Calculated properties

As measured, unstrained La2O3 (Ia-3) has a volume of 18.62 Å³/atom (diffraction). Within PET-MAD-S 1.6 (machine-learned potential), La2O3 in P-3m1 (+2.4% (10-10) biaxial strain) is found to have a volume of 16.7 Å³/atom.
Na2HOI in Pnma was studied in SevenNet-l3i5 (machine-learned potential), where its energy of formation equals -1.34 eV/atom.
Sr2RuSnO6 in I4/m (+0.8% [001] uniaxial strain) was studied in SevenNet-0 (machine-learned potential), where its energy relative to the unstrained cell equals 0.443 meV/atom and its uniaxial stress, positive in tension equals 1.314 GPa.
Measurements on ThMn2Si2 (I4/mmm) find an ordered moment of 1.75 μB (tetragonal, for Mn). Within DFT (LDA), ThMn2Si2 in I4/mmm (remark: not the ground state) is found to have a density of states within about 0.2 eV of the Fermi level of 0.841 states/eV per atom, a spin polarisation near the Fermi level of -23.62 % and a largest spin moment on one atom of 1.508 μB.